First-principles data

Experiment gives K2HgCl4 (Pnma) a volume of 30.60 Å³/atom (diffraction). According to DFT-PBEsol, monoclinic K2HgCl4 in C2/m, monoclinic has an average volume per atom of 28.5 A^3/atom.